{"compound": "Mg4ZnGa", "space_group": "P4/mmm", "method": "SevenNet-0 (machine-learned potential)", "E_f [eV per atom]": -0.07}
{"compound": "ordered V₂In₀.₅Al₀.₅C", "space_group": "P6̄m2", "method": "hybrid DFT (HSE06)", "E_f [eV per atom]": -0.54}
{"compound": "B2 AlRh", "space_group": "Pm3̄m", "method": "MACE-MPA-0 (machine-learned potential)", "E_f [eV per atom]": -1.11, "experimental value": "formation enthalpy = -212.7 kJ/mol (powder, direct synthesis calorimetry)"}
{"compound": "KLiSe", "space_group": "P6̄m2", "method": "DFT (PBEsol)", "E_f [eV per atom]": -1.14}
{"compound": "As₂GeMgO₈", "space_group": "C2/m", "method": "hybrid DFT (HSE06)", "E_f [eV per atom]": -1.62}
{"compound": "CaF₆InNa", "space_group": "P3", "method": "DFT (LDA)", "E_f [eV per atom]": -3.31}
{"compound": "Ba2CaTaO6", "space_group": "C2/m", "method": "DFT (PBEsol)", "E_f [eV per atom]": -2.88}
{"compound": "MnOsSi₄", "space_group": "P4/mmm", "method": "DFT (PBEsol)", "E_f [eV per atom]": -0.35}
{"compound": "AuGaSe₂", "space_group": "P4̄m2", "method": "hybrid DFT (HSE06)", "E_f [eV per atom]": -0.39}
{"compound": "Ag₄CaCd", "space_group": "F4̄3m", "method": "hybrid DFT (HSE06)", "remark": "doubtful: it includes the strain energy of another functional's geometry", "E_f [eV per atom]": -0.19}
{"compound": "Zr4Ta3TiGe4", "space_group": "I-42m", "method": "DFT (LDA)", "E_f [eV per atom]": -0.74}
{"compound": "AlOSc₃", "space_group": "Pmmm", "method": "hybrid DFT (HSE06)", "remark": "doubtful: it includes the strain energy of another functional's geometry", "E_f [eV per atom]": -1.43}
{"compound": "Ga3P2As", "space_group": "C222", "method": "r²SCAN+D3(BJ)-ATM", "remark": "doubtful: it includes the strain energy of another functional's geometry", "E_f [eV per atom]": -0.49}
{"compound": "ZnMg3SeTe3", "space_group": "Pmm2", "method": "AM05", "E_f [eV per atom]": -0.76}
{"compound": "ordered Cs₀.₅Rb₀.₅SrAs", "space_group": "P4mm", "method": "LAK", "E_f [eV per atom]": -0.91}
{"compound": "CaCu₄Mg₂", "space_group": "I4/mmm", "method": "DFT (LDA)", "E_f [eV per atom]": -0.07}
{"compound": "ZrTi5C6", "space_group": "P4/mmm", "method": "DFT (r2SCAN)", "E_f [eV per atom]": -0.99}
{"compound": "As₂Cu₄Sr", "space_group": "R3̄m", "method": "hybrid DFT (HSE06)", "E_f [eV per atom]": -0.47}
{"compound": "K3SbSe3", "space_group": "R3m", "method": "AM05", "remark": "doubtful: it includes the strain energy of another functional's geometry", "E_f [eV per atom]": -0.88}
{"compound": "AsCdGaSe", "space_group": "R3m", "method": "PET-OMat-S (machine-learned potential)", "E_f [eV per atom]": -0.44}
{"compound": "ordered Cs₀.₂₅Rb₀.₂₅K₀.₅O", "space_group": "C2", "method": "DFT (LDA)", "remark": "doubtful: it includes the strain energy of another functional's geometry", "E_f [eV per atom]": -1.34}
{"compound": "AlHf₄N₂Te", "space_group": "P6̄m2", "method": "DFT (PBEsol)", "E_f [eV per atom]": -1.10}
{"compound": "AgAl₅Se₈", "space_group": "F4̄3m", "method": "DFT (r2SCAN)", "E_f [eV per atom]": -0.87}
{"compound": "ordered In₀.₅Al₀.₅P₀.₇₅Sb₀.₂₅", "space_group": "R3m", "method": "PET-MAD-S 1.6 (machine-learned potential)", "E_f [eV per atom]": -0.41}
{"compound": "Si₅Ti₃", "space_group": "P6̄2m", "method": "DFT (PBEsol)", "E_f [eV per atom]": -0.53}
{"compound": "BCoMn", "space_group": "Ima2", "method": "r²SCAN+rVV10", "E_f [eV per atom]": -0.34}
{"compound": "TiV₄W", "space_group": "F4̄3m", "method": "SevenNet-l3i5 (machine-learned potential)", "E_f [eV per atom]": 0.01}
{"compound": "AsKNa₂S₄", "space_group": "I4̄2m", "method": "r²SCAN+rVV10", "E_f [eV per atom]": -1.02}
{"compound": "Ba₂MnO₆Te", "space_group": "Fm3̄m", "method": "DFT (r2SCAN)", "remark": "not the ground state", "E_f [eV per atom]": -2.32}
{"compound": "CsNa₂SSbSe₃", "space_group": "Cm", "method": "DFT (r2SCAN)", "E_f [eV per atom]": -0.97}
{"compound": "GaLiNiSr", "space_group": "R3m", "method": "hybrid DFT (HSE06)", "E_f [eV per atom]": -0.25}
{"compound": "Mg₂N₄TaTi", "space_group": "P2/m", "method": "hybrid DFT (HSE06)", "remark": "doubtful: it includes the strain energy of another functional's geometry", "E_f [eV per atom]": -1.31}